First-principles data

[vdW-DF2] Sn2Sr (space group P-3m1): compression modulus = 30 GPa
[BEEF-vdW] CdRb2F2I2 (space group I4/mmm): θD from the mean sound velocity = 142.7 K
[r2SCAN] Sr4N2Se (space group Cmcm): effective mass of electrons = 0.30 m_e
[PBEsol] MgLi2Sr2O2Se2 (space group I4/mmm): average volume per atom = 17.0 Å³/atom
[PBEsol] InZnCa (space group I4/mmm): compression modulus = 42 GPa
[LDA] LiLaCoCu (space group C2): mean density of states in a window of roughly ±0.4 eV centred on EF = 0.593 states/eV per atom
[r2SCAN] PbSr3Te4 (space group P4/mmm) (remark: without LO-TO splitting): highest-frequency Γ mode without LO–TO splitting = 128 cm^-1
[HISS+SOC] ordered Ba0.5Sr0.5SeO4 (space group R-3): elastic constant C13 = 32.33 GPa, elastic constant C33 = 47.22 GPa, elastic constant C44 = 31.62 GPa, Poisson's ratio (Voigt–Reuss–Hill average) = 0.307, polycrystalline longitudinal sound velocity = 3.893 km s⁻¹, transverse elastic wave velocity in the polycrystal = 2.055 km s⁻¹
[r2SCAN] MoTa2ZrB4 (space group Pmm2): mean density of states in a window of roughly ±0.2 eV centred on EF = 0.203 states/eV per atom
[PET-OMAD-S (machine-learned potential)] AuSr2O2F (space group R-3m): compression modulus = 56 GPa
[HSE06] Ta2ZrNbGe2 (space group I4mm): calculated band-gap energy = 0.00 eV
[PBEsol+DMFT] CMo2 (space group P-3m1), (10-10)-plane biaxial strain: +0.75%: calculated band-gap energy = 0.00 eV; vs experiment: unstrained CMo2 (phase not stated): band gap = 0 eV (a metal, no gap)
[PBEsol] AgAuCu3 (space group C2/c): average volume per atom = 13.7 Å³/atom
[HSE06] BiAgCs2Br6 double perovskite, P = 2 GPa: average volume per atom = 34.5 Å³/atom
[MACE-MPA-0 (machine-learned potential)] AgCu2Gd3O6 (space group C2/m): transverse elastic wave velocity in the polycrystal = 2.247 km s⁻¹, θD from the mean sound velocity = 294.1 K
[HSE06+D3(BJ)] Nb2CSe2 (space group R-3m): mean density of states in a window of roughly ±0.2 eV centred on EF = 0.186 states/eV per atom
[r2SCAN] AlSb (space group F-43m), uniaxial strain ∥ [111]: -3%: average volume per atom = 29.0 Å³/atom; vs experiment: unstrained AlSb (F-43m): volume = 28.86 Å³/atom (diffraction)
[r2SCAN] Ti2ZrO6 (space group Cm), P = 2.5 GPa: average volume per atom = 11.4 Å³/atom
[r2SCAN] KGaBr3 (space group C2/m): ρ = 3.278 g/cm³, mean nearest-neighbour (NN) spacing = 2.590 Å, a-axis lattice constant = 12.49 Å, cell parameter along the b axis = 7.477 Å, unit cell dimension c = 8.217 Å, lattice angle β of the conventional cell = 113.0 deg
[PBEsol] L21 AlCo2Nb, sheared by +1.5% between the [001] and [110] axes: lowest zone-center optical phonon frequency (negative if imaginary) = 207.7 cm^-1
[PBEsol] ZnCsSbBr5Cl (space group P1): average electronic part of the relative permittivity = 3.667, zero-frequency electronic refractive index (directional average) = 1.915
[HSE06] MoIrGe (space group F-43m): mean density of states in a window of roughly ±0.2 eV centred on EF = 0.700 states/eV per atom, mean carrier speed at the Fermi energy = 4.028 10⁵ m/s, GH = 67.51 GPa, E_Hill = 184.5 GPa, elastic constant C11 = 301.0 GPa, elastic constant C12 = 195.5 GPa
[PBEsol] Pd2ScMg2 (space group C2/m), uniaxial strain ∥ [001]: +0.8%: a-axis lattice constant = 7.897 Å, cell parameter along the b axis = 4.522 Å, unit cell dimension c = 5.528 Å, ρ = 5.893 g/cm³, mean nearest-neighbour (NN) spacing = 2.738 Å, shortest bond length from Mg to its first coordination sphere = 2.722 Å
[HSE06] h-BN (space group P63/mmc), under uniaxial strain of +1% in the [11-20] direction, other dimensions fixed: calculated band-gap energy = 5.44 eV; vs experiment: unstrained BN (hexagonal, P63/mmc): band gap = 6.4 eV (approximate)